First-principles data

PBEsol+SOC gives La2NBi (space group P4/nmm) an electronic density of states near the Fermi level (within about 0.2 eV) of 0.144 states/eV per atom.

PET-OMat-S (machine-learned potential) gives Ta3Nb2CN4 (space group P3m1) a formation energy from the elements of -1.02 eV/atom.

HSE06+D3 gives C20H20S2 (space group P-1) (at 2 GPa) an average volume per atom of 8.5 Å^3/atom. Experiment gives C20H20S2 (P-1) at ambient pressure a volume of 10.03 Å³/atom (300 K, diffraction).

PBEsol gives SrRuO3 (SRO) (space group P63/mmc) a formation energy from the elements of -1.90 eV/atom.

LAK predicts that PbGe2SSe2 (space group Imm2) (at 2 GPa) has a strong-absorption edge at α = 10 × 10⁴ cm⁻¹ of 1.663 eV, a spectral reflectance at 589 nm of 44.60 %, a refractive index at 589 nm of 4.393, an extinction coefficient at 589 nm of 1.623, a refractive index at 193 nm of 1.160 and an extinction coefficient at 193 nm of 2.064.

PBEsol predicts that Cu3PS4 (copper thiophosphate) (space group P-43m) has a computed energy band gap of 0.00 eV.

PBEsol predicts that Sc4Si5Ge3 (space group Cm) has a lowest zone-centre optic mode frequency (negative when imaginary) of 107.1 cm^-1.

r2SCAN predicts that scheelite-type yttrium orthovanadate (uniaxially strained by -4.5% along [001]) has an average volume per atom of 11.6 Å^3/atom. When unstrained YVO4 (I41/amd) is measured, the volume is 13.28 Å³/atom (diffraction).

SevenNet-l3i5 (machine-learned potential) gives ZnRhF6 (space group R-3) a formation energy from the elements of -1.83 eV/atom.

r2SCAN predicts that Cr2Se3 (dichromium triselenide) (space group P-31c) has a formation energy from the elements of -0.83 eV/atom. Measurements on Cr2Se3 (phase not stated) find a formation enthalpy of -268 kJ/mol (derived from transport rate data, chemical transport rates).

PBEsol gives Mg2Ta2O7 (space group C2/m) (-1% uniaxial strain along [100]) an average volume per atom of 13.5 Å^3/atom.

HSE06 gives Mg2AsBiO6 (space group R3) an effective mass of electrons of 0.70 m0.

HISS gives ZrNb2WC4 (space group C2/m) a computed energy band gap of 0.00 eV.

LDA gives Si7C (space group Pm) (+1% biaxial strain in the (100) plane) an electronic density of states near the Fermi level (within about 0.2 eV) of 0.077 states/eV per atom.

HSE06+D3(BJ) predicts that AgI4 (space group C2/m) has a computed energy band gap of 0.00 eV.

PET-MAD-S 1.6 (machine-learned potential) gives Sr2ScTaO6 (space group P4/mmm) (uniaxially strained by +0.5% along [001]) an average volume per atom of 13.3 Å^3/atom.